Computed values

r2SCAN meta-GGA run on rock salt LaS finished: volume = 25.5 Å³/atom; vs measured: volume 24.24 Å³/atom (diffraction)
GFN1-xTB (tight binding) run on zinc blende AlP (No. 216) finished: volume = 21.5 Å³/atom
r2SCAN meta-GGA run on LiTaO3 (No. 182) finished: volume = 9.8 Å³/atom; vs measured: LiTaO3 (R3c): volume 10.56 Å³/atom (diffraction)
PET-OMAD-S+D3(BJ) (machine-learned potential) run on 2H-SnS2 (No. 164), -1% biaxial strain in the (0001) plane finished: volume = 20.9 Å³/atom
r2SCAN meta-GGA run on β-Mg2Si finished: volume = 21.1 Å³/atom; vs measured: volume 21.22 Å³/atom (diffraction)
DFT (PBE) run on TiWCN (No. 123) finished: volume = 10.1 Å³/atom
r2SCAN meta-GGA run on B2 TiRu (No. 221) finished: volume = 14.4 Å³/atom; vs measured: volume 14.42 Å³/atom (diffraction)
DFT (PBEsol) run on InBPSb (No. 160), -1.5% biaxial strain in the (0001) plane finished: volume = 21.0 Å³/atom
PET-OMAD-S (machine-learned potential) run on tetragonal LaVO4 finished: volume = 15.5 Å³/atom; vs measured: LaVO4 (P21/c): volume 13.91 Å³/atom (diffraction)
DFT (PBEsol) run on NiAs-type NiTe (No. 194) finished: volume = 17.7 Å³/atom; vs measured: volume 18.15 Å³/atom (diffraction)
DFT (PBEsol) run on sudburyite (PdSb) (No. 194), +3% biaxial strain in the (0001) plane finished: volume = 20.8 Å³/atom; vs measured: unstrained PdSb (P63/mmc): volume 20.10 Å³/atom (diffraction)
SevenNet-l3i5 (machine-learned potential) run on AlB2-type YB2 finished: volume = 12.2 Å³/atom; vs measured: volume 12.12 Å³/atom (diffraction)
PBE+D3 run on CsCdH3 (No. 221) finished: volume = 15.9 Å³/atom
DFT (PBE) run on Hf2Ge (No. 140), +1.2% biaxial strain in the (001) plane finished: volume = 20.0 Å³/atom
DFT (PBEsol) run on α-NaFeO2-type KBiS2 finished: volume = 26.6 Å³/atom; vs measured: volume 27.18 Å³/atom (293 K, diffraction)
DFT-LDA run on Cu3Au-type ScPt3 finished: volume = 15.1 Å³/atom; vs measured: volume 15.45 Å³/atom (diffraction)